DFT results

With PBEsol, we obtain for MoRu2Al [P4/mmm] a lowest zone-center optical phonon frequency (negative if imaginary) of 116.3 cm^-1.

Calculations on rocksalt CsCl with PBE yield an isotropic shear modulus μ (Hill approximation) of 6.07 GPa, an E_VRH of 15.64 GPa, an elastic stiffness c11 of 26.87 GPa, an elastic stiffness c12 of 5.01 GPa and an elastic stiffness c44 of 4.01 GPa. In the lab, CsCl (CsCl type, Pm-3m) shows a shear modulus of 10.14 GPa (286 K, Hill average from single-crystal constants, ultrasonic pulse). In the lab, CsCl (Pm-3m) shows a Young's modulus of 25 GPa.

Calculations on zincblende ZnS (-1.2% isotropic strain within the (001) plane) with Stillinger-Weber (force field) (remark: without LO-TO splitting) yield a highest optical phonon frequency at Γ of 478 cm^-1. Experiment gives unstrained ZnS (F-43m) a highest zone-centre phonon of 278 cm⁻¹ (at 16 K, by Raman scattering).

Calculations on rhombohedral Sb [R-3m, No. 166] (+2% isotropic strain within the (0001) plane) with PBE (remark: without LO-TO splitting) yield a highest optical phonon frequency at Γ of 138 cm^-1. Experiment gives unstrained Sb (R-3m) a highest zone-centre phonon of 155.8 cm⁻¹ (single crystal, 7 K, femtosecond pump-probe reflectivity).

Calculations on In2PAs [R-3m] with PBEsol yield a density ρ of 6.488 g/cm³, a mean NN distance of 2.758 Å, a lattice parameter a of 3.914 Å, a lattice constant c of 19.42 Å and an average distance from the In site to its 6 nearest neighbors of 2.780 Å.

With HSE06, we obtain for ScGaN2 [P3m1, No. 156] (+3% isotropic strain within the (0001) plane) a calculated lowest direct band-gap energy E_dir of 2.657 eV.

With r2SCAN, we obtain for TaNbN2 [P-6m2, No. 187] a ΔHf of -1.34 eV per atom.

Calculations on InGa2AlAs4 [P-4m2, No. 115] with LDA yield a V/N of 23.5 Å3/atom.

With r2SCAN, we obtain for LiAg7 [Fm-3m, No. 225] a V/N of 17.0 Å3/atom.

Calculations on AgCu2Al [P-3m1, No. 164] with PET-MAD-S 1.6 (machine-learned potential) yield a lowest zone-center optical phonon frequency (negative if imaginary) of 73.04 cm^-1.

With PBEsol, we obtain for hcp Ti a product of resistivity and electron mean free path in the ab plane of 12.39 10⁻¹⁶ Ω m² and a ρ0λ along c of 9.826 10⁻¹⁶ Ω m².

Calculations on LuAsO4 [I41/amd, No. 141] with PBEsol yield an isotropic shear modulus μ (Hill approximation) of 64.15 GPa, an E_VRH of 167.9 GPa, an elastic stiffness c11 of 257.9 GPa, an elastic stiffness c12 of 46.61 GPa and an elastic stiffness c13 of 99.71 GPa.

Calculations on TaZrC2 [P-6m2, No. 187] with LDA yield a density of states N(E) averaged over approximately EF ± 0.2 eV of 0.689 states/eV per atom and a mean Fermi velocity ⟨vF⟩ of 3.224 10⁵ m/s.

Calculations on AuAg2In [P3m1, No. 156] with PBEsol yield an intrinsic resistivity at 300 K of 7.0 μΩ-cm.

With AM05, we obtain for W3Ti2 [I4/mmm, No. 139] a density of states N(E) averaged over approximately EF ± 0.2 eV of 1.157 states/eV per atom.

With PBEsol, we obtain for fcc Ir (at 8 gigapascals) a V/N of 13.8 Å3/atom. When Ir (Fm-3m) at ambient pressure is measured, the volume is 14.15 Å³/atom (diffraction).

With PBEsol, we obtain for elpasolite Cs2NaBiCl6 a ΔHf of -1.66 eV per atom.

Calculations on PbF2 [Fm-3m, No. 225] with PBEsol yield an isotropic shear modulus μ (Hill approximation) of 24.08 GPa, an E_VRH of 65.45 GPa, an elastic stiffness c11 of 113.1 GPa, an elastic stiffness c12 of 59.59 GPa, an elastic stiffness c44 of 22.44 GPa and a Voigt-Reuss-Hill Poisson ratio ν_VRH of 0.359. In the lab, it shows a shear modulus of 22.7 GPa (β), a Young's modulus of 60.6 GPa (β), a C11 of 88.8 GPa (fluorite, single crystal), a C12 of 46.63 GPa (cubic, single crystal, 298 K), a C44 of 24.54 GPa (cubic, single crystal, 300 K) and a Poisson's ratio of 0.33 (β).

Calculations on HfSiC2 [R3m, No. 160] (ε_[0001] = +2%, uniaxial) with PBE+SOC yield an average electron effective mass of 0.62 m₀.

Calculations on zinc-blende CdS [F-43m] with r2SCAN+D4 yield a ΔHf of -0.83 eV per atom. Measurements on it find a formation enthalpy of -147.6 kJ/mol, or -0.7651 eV/atom (powder, 298 K, oxide melt drop solution calorimetry).

With PBEsol, we obtain for defect chalcopyrite HgGa2S4 [I-4] a lowest zone-center optical phonon frequency (negative if imaginary) of 59.33 cm^-1, a κl,avg (300 K) of 3.096 W m-1 K-1, a κph(300 K) perpendicular to the c axis of 3.026 W m-1 K-1 and an average lattice thermal conductivity of the isotopically pure crystal at 300 K of 3.120 W m-1 K-1.

With LDA, we obtain for GaAlN2 [R3m] a calculated lowest direct band-gap energy E_dir of 2.714 eV.

Calculations on CrB-type NiB (-1.2% isotropic strain within the (100) plane) with PBEsol yield a λe-ph of 0.196 and an electron mean free path λ (300 K) of 13.11 nm.

Calculations on SrMg2As2 [P-3m1] with PET-OMAD-S (machine-learned potential) yield an isotropic shear modulus μ (Hill approximation) of 35.38 GPa, an E_VRH of 85.04 GPa, an elastic stiffness c11 of 95.52 GPa, an elastic stiffness c12 of 29.78 GPa, an elastic stiffness c13 of 24.04 GPa and an elastic stiffness c33 of 82.95 GPa.

Calculations on AlB2-type ZrB2 [P6/mmm, No. 191] with MACE-MPA-0 (machine-learned potential) yield a V/N of 10.4 Å3/atom. Experiment gives it a volume of 10.18 Å³/atom (diffraction).

With PBE, we obtain for K2PtC2 [P-3m1] a calculated lowest direct band-gap energy E_dir of 1.001 eV.

With PET-OMAD-S (machine-learned potential), we obtain for AlBP2 [R3m, No. 160] a V/N of 15.8 Å3/atom.

Calculations on zinc-blende ZnSe [F-43m] with PBEsol on HSE06 bands + spin-orbit coupling yield an isotropically averaged electron mobility μe at 300 K of 793.5 cm² V⁻¹ s⁻¹, a mean mobility of electrons parallel to the strained plane at T = 300 K of 793.5 cm² V⁻¹ s⁻¹, a mobility of electrons along the normal to the strained plane at T = 300 K of 793.5 cm² V⁻¹ s⁻¹, a hole mobility μh at 300 K (averaged over directions) of 77.73 cm² V⁻¹ s⁻¹, a hole mobility at 300 K averaged over directions in the strained plane of 77.73 cm² V⁻¹ s⁻¹ and a component of the hole mobility tensor normal to the strained plane at 300 K of 77.73 cm² V⁻¹ s⁻¹. When it is measured, the electron mobility is 0.053 m²/(V s) (300 K) and the hole mobility is 28 cm²/(V s) (zincblende, 300 K, intrinsic).

Calculations on SrCu2Se2 [I4/mmm, No. 139] with LDA (remark: doubtful) yield a mh* (harmonic average over directions) of 0.984 m₀.

Calculations on niccolite (NiAs) (+2% isotropic strain within the (11-20) plane) with r2SCAN yield a calculated band-gap energy of 0.00 eV. When unstrained NiAs (niccolite, P63/mmc) is measured, the band gap is 0 eV (metallic, no gap).

Calculations on 3C-SiC [F-43m] with GW (G0W0@PBE) yield a calculated band-gap energy of 2.22 eV. In experiments on it, the band gap is 2.2 eV (3C, bulk).

Calculations on Nb2InC MAX phase [P63/mmc, No. 194] with PET-OMat-S (machine-learned potential) yield a V/N of 16.1 Å3/atom.